DFT results

Zr2RuCo3 in R-3m | HISS (remark: doubtful: the cells may be in different spin or electronic states, so their differences needn't come from the stated change) | softest optical mode frequency at q = 0 (negative if unstable) 75.53 cm^-1
Ba$_{4}$Cu in Pm$\bar{3}$m, cubic | vdW-DF-C09 | formation enthalpy 0.21 eV per atom
LaScPt$_{2}$Zn in I$\bar{4}$m2, tetragonal, ε$_{biax}$ = +1.5% in the (001) plane | DFT-r2SCAN | lattice constant a 4.154 Å | cell length c 12.24 Å | calculated density 10.05 g/cm^3 | nearest-neighbor distance averaged over all atoms 2.793 Å | smallest first-neighbour distance of zinc 2.682 Å | distance from zinc to the furthest atom in its first coordination sphere 2.937 Å
YPd in Cmcm, orthorhombic | DFT-r2SCAN | calculated density 7.275 g/cm^3 | nearest-neighbor distance averaged over all atoms 2.906 Å | lattice constant a 3.721 Å | unit cell dimension b 10.47 Å | cell length c 4.577 Å | ⟨d⟩ from the Pd site to its 9 NNs 2.964 Å
red zinc diphosphide, uniaxial [001] strain of -2.25%, laterally clamped | DFT-r2SCAN | total (electronic + ionic) dielectric constant 9.9; vs measured: unstrained ZnP2 (P21/c): static permittivity = 9.1 (along a)
Au$_{2}$HgSiS$_{3}$Te in Cm, monoclinic | B3PW91 | V/N 27.0 Å^3/atom
SrCu in R$\bar{3}$m, rhombohedral | DFT-HSE06 | formation enthalpy -0.09 eV per atom
Ru$_{5}$Ir in P$\bar{6}$2m, hexagonal | DFT-HSE06 | modulus of rigidity (Hill average) 225.6 GPa | polycrystalline Young's modulus (Hill) 563.8 GPa | C$_{11}$ 667.2 GPa | C$_{12}$ 227.1 GPa | C$_{13}$ 209.5 GPa | C$_{33}$ 755.4 GPa
epsilon-tantalum nitride in P$\bar{6}$2m, hexagonal, at p = 4 GPa | DFT-PBEsol | V/N 11.1 Å^3/atom; vs measured: TaN (P-62m) at ambient pressure: volume = 11.34 Å³/atom (diffraction)
La$_{2}$Ni in I4/mcm, tetragonal | DFT-r2SCAN | ρ$_{0λ}$ along c 13.27 10⁻¹⁶ Ω m²
PbTl2Se2O8 in R-3m | TM | formation enthalpy -0.98 eV per atom
SrLaAgIn in F$\bar{4}$3m, cubic | DFT-PBEsol (remark: without LO-TO splitting) | maximum zone-center phonon frequency (no LO-TO splitting) 124 cm^-1